Simulation summary

compound, symmetry, system, method, remark, result, lab value
Pt₂MnGa, "Fm-3m, No. 225", -, DFT (PBEsol), doubtful: the cell is unstable against strain in DFT, elastic modulus C11 153.2 GPa; elastic modulus C12 224.6 GPa; elastic modulus C44 81.80 GPa, -
TaIrCoAl, "P4mm, No. 99", -, DFT-LDA, -, atomic volume 13.2 A^3/atom, -
zinc-blende AlP, F-43m, -, DFT (PBEsol), -, ρ 2.351 g/cm³; average nearest-neighbor distance 2.369 Å; cell parameter a 5.471 Å; min. NN distance for Al 2.369 Å, "density = 2.4 g/cm³ (cubic, 300 K), a = 5.46 Å (300 K)"
CuScO2, P3m1, on the lattice of CuGaO2, DFT-LDA, doubtful, DOS near E_F (about ±0.2 eV) 0.170 states/eV per atom, -
Li₂AgAl₃O₆, "C2/m, No. 12", "-2.4% (001) biaxial strain, out-of-plane dimension fixed", DFT (PBE), -, energy difference ΔE with respect to the unstrained lattice 12.09 meV per atom; direction-averaged in-plane stress σ_ip (positive for tension) -8.516 GPa, -
FeB4O7, Cmcm, -, PBE+U, -, atomic volume 7.9 A^3/atom, -
ZnSiN₂, "R3m, No. 160", -, DFT (PBE), -, atomic volume 10.8 A^3/atom, -
ordered GeS₀.₅Se₀.₅, "Pmn2₁, No. 31", -, GW (G0W0 from PBE), -, theoretical electronic band gap 1.10 eV, "GeS0.5Se0.5 (alloy, Pnma): band gap = 1.38 eV (polarised absorption and photoreflectance)"